First-principles data

formula & space group & expt. & functional & remark & atomic volume [Å³/atom] \\
\hline
orthorhombic GaNdO$_{3}$ & - & volume = 11.44 Å³/atom (diffraction) & PBE+D3 & - & 11.8 \\
CrB-type YSi & - & - & vdW-DF-cx & - & 21.2 \\
A7 Sb & - & volume = 30.14 Å³/atom (diffraction) & OFR2 & - & 30.1 \\
TlAgSe2 & P-31m & volume = 28.01 Å³/atom (diffraction) & DFT (LDA) & it relaxed far from the starting structure & 26.3 \\
spinel In$_{2}$CdO$_{4}$ & - & volume = 13.75 Å³/atom (diffraction) & vdW-DF3-opt2 & - & 14.1 \\
Au$_{2}$Ho & I4/mmm & volume = 20.15 Å³/atom (diffraction) & DFT (LDA) & - & 19.3 \\
hcp Gd & P63/mmc & volume = 33.10 Å³/atom (diffraction) & DFT-r2SCAN & - & 33.9 \\
orthorhombic K$_{3}$SbS$_{4}$ & - & volume = 29.12 Å³/atom (diffraction) & BEEF-vdW & - & 31.2 \\
mullite-type Mn$_{2}$BiO$_{5}$ & - & volume = 11.59 Å³/atom (diffraction) & vdW-DF3-opt2 & - & 11.5 \\
cotunnite-type ThS$_{2}$ & - & volume = 22.29 Å³/atom (diffraction) & DFT (LDA) & - & 21.3 \\
Eu2O2(SO4) & C2/c & volume = 12.36 Å³/atom (diffraction) & r2SCAN+D3 & - & 12.3 \\
half-Heusler CoHfSb & - & - & revPBE+D3 & - & 17.9 \\
KZn4(BO3)3 & P2/c, no. 13 & volume = 12.70 Å³/atom (diffraction) & DFT-PBEsol & - & 12.7 \\
Heusler InHfPd$_{2}$ & - & - & MS2 & - & 17.2 \\
C15 LaRh2 & Fd-3m & volume = 18.63 Å³/atom (diffraction) & r2SCAN+D4 & - & 18.5 \\
Zr5Ge3 & P63/mcm & - & PBE0 & - & 19.6 \\
rocksalt RbCl & - & volume = 35.63 Å³/atom (diffraction) & DFT-r2SCAN & - & 36.2 \\
MnGeP2 & I-42d & - & DFT (LDA) & - & 17.4 \\
orthorhombic perovskite ScSmO$_{3}$ & - & volume = 12.70 Å³/atom (diffraction) & r2SCAN0 & - & 12.5 \\
tetragonal Ni$_{3}$P & - & volume = 10.98 Å³/atom (diffraction) & vdW-DF-cx & - & 10.7 \\
LaCuOS & P4/nmm & volume = 17.00 Å³/atom (diffraction) & revPBE & - & 17.5 \\
RbSb & P2$_{1}$2$_{1}$2$_{1}$ & volume = 42.17 Å³/atom (diffraction) & optB86b-vdW & - & 41.9 \\
ZrSiS & P4/nmm & volume = 16.95 Å³/atom (diffraction) & optB86b-vdW & - & 16.9 \\
Mo$_{3}$Al$_{2}$O$_{12}$ & P2$_{1}$/c & - & DFT-r2SCAN & - & 15.0 \\